formula  symmetry  case  functional  remark  result  observed
CsCl-type ScRu  -  uniaxial strain ∥ [110]: -3%  DFT-PBEsol  -  mass per unit volume 7.686 g/cc; mean nearest-neighbour distance 2.697 Å; smallest first-neighbour distance of ruthenium 2.697 Å; longest Ru–X distance (X = first-shell neighbor) 2.777 Å; average strain perpendicular to the loading direction 1.094 %  unstrained ScRu (B2, Pm-3m): density = 7.4 g/cm³
Ta3NbAs3P  C2, #5  biaxial ε∥ = +0.8%, (001) plane  DFT-PBE  -  longest As–X distance (X = first-shell neighbor) 2.666 Å; εzz (z normal to the (001) plane) -0.323 %  -
PtCo4Al7  Pmmm, #47  -  DFT-PBEsol  -  DOS near EF (about ±0.4 eV) 0.543 states/eV per atom  -
SnSi4C5  Cm  -0.5% uniaxial strain along [010]  PET-OMAD-S (machine-learned potential)  -  elastic strain energy 0.317 meV/atom; stress along the uniaxial loading direction (positive for tension) -1.820 GPa  -
Fe5Pt2  C2/m, #12  cell parameters taken from Fe5Ni2  DFT-PBEsol  doubtful  magnetization M 0.24 μ_B/atom  -
Ge3Si5  P3m1  -0.5% biaxial strain in the (0001) plane  DFT-PBEsol  -  elastic strain energy 0.735 meV/atom; mean in-plane stress (negative in compression) -1.080 GPa  -
Sn4ZnO5  R-3m, #166  -  DFT-PBEsol  -  calculated band gap 0.00 eV  -
LuAuSn  F-43m  -  MACE-MPA-0 (machine-learned potential)  -  E_f -0.82 eV/atom  -
Hf2TiSnO8  Immm, #71  uniaxial strain ∥ [010]: +1.5%  DFT-PBEsol  -  CBM effective mass 0.71 m_e  -
WRu3  P63/mmc  -  DFT-PBEsol  -  calculated band gap 0.00 eV  -
rhombohedral BaTiO3  R3m  -  DFT (LDA)  -  E_f -3.48 eV/atom  BaTiO3 (P4mm): formation enthalpy = -1659.8 kJ/mol (298 K)
Al4P2AsSb  P-42m, #111  -3.6% strain along [110], no Poisson relaxation  PBE+D3  -  elastic strain energy 13.26 meV/atom; stress along the uniaxial loading direction (positive for tension) -5.105 GPa  -
SrCaAsI  Pmm2  -0.5% biaxial strain in the (001) plane  DFT-r2SCAN  -  longest Ca–X distance (X = first-shell neighbor) 2.789 Å  -
L12 NbRh3  -  -  DFT-PBE  -  lowest ω_opt(Γ) (< 0 if imaginary) 142.5 1/cm  -
InGa4ScN6  Cm, #8  -  PET-OMAD-S (machine-learned potential)  -  E_f -0.66 eV/atom  -
CdHgBr2I2  P-4m2  -  PBE+D3(BJ)  doubtful  mh* (harmonic average over directions) 0.670 m_e  -
boron phosphide  P6_3mc, #186  cell parameters taken from BAs  LAK  -  calculated minimum direct energy gap 2.940 eV  BP (F-43m): smallest direct gap = 4.25 eV (film, photo- and electroreflectance)
InBN2  P3m1, #156  -  GW (G0W0 from PBE)  -  calculated band gap 1.60 eV  -
SiGe3O8  C2  +3% uniaxial strain along [100]  optB88-vdW  -  CBM effective mass 0.50 m_e  -
Zn6SnPbO2  Fm-3m, #225  -  SevenNet-0 (machine-learned potential)  without LO-TO splitting  maximum zone-center phonon frequency (no LO-TO splitting) 183 1/cm  -
RuCo2Ni2Si10  I4mm, #107  biaxial ε∥ = -0.75%, (001) plane  DFT-PBEsol  -  εzz (z normal to the (001) plane) 0.981 %  -
Na2VF6  P-3m1, #164  -  DFT-r2SCAN  -  DOS near EF (about ±0.2 eV) 0.578 states/eV per atom; DOS spin polarization near EF 100 %; maximum local spin moment 0.992 μ_B  -
TiLi2Al  Fm-3m  -  MACE-MPA-0 (machine-learned potential)  -  polycrystalline shear modulus in the Voigt-Reuss-Hill approximation 52.15 GPa; E_Hill 117.8 GPa; elastic stiffness constant C11 92.85 GPa; elastic stiffness constant C12 33.15 GPa; elastic stiffness constant C44 75.76 GPa; Poisson's ratio (Hill) 0.130  -
Cd2SO  P4/mmm, #123  biaxial ε∥ = +0.5%, (110) plane  PET-OMat-S (machine-learned potential)  -  average volume per atom 17.5 Å3/atom  -